compound	space group	case	observed	method	remark	result
rubidium tin scandium fluoride RbSnScF6	#1	-	-	r2SCAN	doubtful	bulk elastic modulus 20 GPa
Sr2La2Ag2SeS5	Cm	-	-	PET-OMAD-S (machine-learned potential)	-	volume per atom 25 A^3/atom
InGa3AsBi3	#160	-	-	HSE06	-	calculated band gap Eg 0.0 eV
intermetallic CuNiSn4	#166	-	-	r2SCAN	-	ρ 7.852 g/cc; nearest-neighbor distance averaged over all atoms 2.713 Å; length of lattice vector a 4.459 Å; cell parameter along the c axis 22.00 Å; Cu-site bond length averaged over the 8 nearest neighbours 2.761 Å
FePSe	#31	-	-	PBEsol	-	calculated band gap Eg 0.0 eV
CuGeP2	#122	biaxial ε∥ = +2%, (001) plane	-	r2SCAN	without LO-TO splitting	highest optical phonon frequency at Γ 357 cm⁻¹
GeSe	#63	-	GeSe (orthorhombic layered, Pnma): smallest direct gap 1.21 eV (300 K, photoreflectance)	HISS+SOC	doubtful	calculated minimum direct band gap 0.577 eV
HgPb2Sn2Te5	Imm2	-	-	PBEsol	-	calculated band gap Eg 0.0 eV